| formula | symmetry | case | theory | remark | calculated E_gap [eV] | observed |
|---|---|---|---|---|---|---|
| WMo3Te8 | P-6m2 | +3% uniaxial strain along [0001] | HSE06@PBE | - | 1.14 | - |
| Al3NSb2 | P3m1 | - | r2SCAN+rVV10 | - | 0.00 | - |
| CaNi2Si2 | I4/mmm | - | vdW-DF-cx | - | 0.00 | - |
| YScGaN3 | P3m1 | on the lattice of YScInN3 | r2SCAN+D3(BJ) | - | 1.31 | - |
| Ba3NP | Pm-3m | - | r²SCAN | - | 0.17 | - |
| Ba2SnTiO6 | P4mm | started as Pm | HSE06 | - | 4.06 | - |
| InSbSeTe2 | - | sheet, on the lattice of BiSbSeTe2 | PBEsol | - | 0.55 | - |
| ScSn2VO6 | P4/mmm | - | PBEsol+U | - | 0.00 | - |
| ZrPtSe4 | P-3m1 | +1.6% biaxial strain in the (0001) plane | PBE+D3(BJ) | - | 0.00 | - |
| Al4PSb3 | Pmm2 | - | revPBE+D3 | - | 0.67 | - |
| MgGe2WO5 | P3m1 | at 0.5 GPa | optB86b-vdW | - | 0.00 | - |
| Cd2SSe | P3m1 | - | LAK | - | 1.38 | - |
| ZrSn3C4 | P-43m | +1.5% uniaxial strain along [001], other dimensions held | PBEsol | - | 1.57 | - |
| Na4CuPdF8 | P-1 | +0.8% biaxial strain in the (100) plane | r²SCAN | doubtful | 1.13 | - |
| Na2BaMgP2O8 | P-3 | -0.75% biaxial strain in the (0001) plane | HSE06@PBE | - | 6.86 | - |
| cubic cesium antimonide | - | -2% uniaxial strain along [110] | HSE06@PBE | - | 1.17 | unstrained Cs3Sb (DO3, Fm-3m): band gap 1.6 eV |
| 4H-germanium carbide | P6_3mc | started as P63mc | AM05 | - | 2.11 | - |
| In2GaBAs4 | I-4 | -1% biaxial strain in the (100) plane | HSE06@PBE | - | 1.14 | - |
| TaNbW2Se8 | Pmm2 | -2.4% biaxial strain in the (010) plane | SCAN | - | 0.00 | - |
| TaO2F (tantalum dioxyfluoride) | P4_2/mmc | at 6 GPa | HSE06@PBE | - | 3.96 | TaO2F (perovskite-type with empty A site, Pm-3m) at ambient pressure: band gap 4.1 eV (powder, diffuse reflectance) |
| InAl2Sb3 | P3m1 | - | PBEsol | - | 0.39 | - |
| Mo3NbC3Si | Immm | on the lattice of Ta3NbC3Si | LAK | - | 0.00 | - |
| Sc3GaN4 | P4/mmm | +3.6% shear strain between [100] and [001] | PBE0 | - | 1.88 | - |
| MoHg7 | Fm-3m | - | WC | - | 0.00 | - |
| NbSeI2 | - | sheet, -2.4% biaxial strain in its plane | PBEsol | - | 0.34 | - |
| Cu2S | Fm-3m | - | optB86b-vdW | - | 0.00 | Cu2S (P21/c): band gap 1.2 eV (indirect) |
| Ti2CN | Pmm2 | -0.8% uniaxial strain along [010] | PBEsol | - | 0.00 | - |
| 4H-germanium | - | +5.4% shear strain between [1-100] and [11-20] | HSE06 | doubtful: the step to a band edge, which was taken from another method's bands, may not hold here | 0.00 | - |
| Ba2ZrTiO6 | Fm-3m | at 5 GPa | PBE | - | 2.35 | Ba2ZrTiO6 (alloy, Pm-3m) at ambient pressure: band gap 3.3 eV (diffuse reflectance) |
| orthorhombic zinc silicon nitride | Pna2_1 | +1.5% uniaxial strain along [100] | r²SCAN | - | 3.83 | - |
| brucite MgH2O2 | P-3m1 | - | HSE06@PBE | - | 6.35 | - |
| MgHf2O5 | Cmcm | - | HSE06@PBE | - | 6.55 | - |